Calculated properties

Calculations on hexagonal perovskite Ba5Ta4O15 (r2SCAN-D4 optimized structure) with r2SCAN (remark: of the electrons alone, at long wavelengths) yield a refractive index of 2.10 and a birefringence of 0.110.

When LiNiPO4 (Pnma) is measured, a = 10.033, b = 5.857, c = 4.679 Å (powder X-ray diffraction, on the paper's own axes). With r2SCAN+U, we obtain for LiNiPO4 (Pnma) a lattice constant a of 10.036 Å, a lattice constant b of 5.852 Å and a lattice constant c of 4.676 Å.

In the lab, TeO2 (P41212) shows a formation enthalpy of -77.1 kcal/mol (298 K). Calculations on paratellurite (TeO2) with PBE+D3 yield a formation energy of -1.04 eV per atom.

In experiments on TmCd (Pm-3m), the volume is 24.21 Å³/atom (diffraction). Calculations on CsCl-type TmCd (Pm-3m) with PBE+D3 yield a volume of 24.2 Å³ per atom.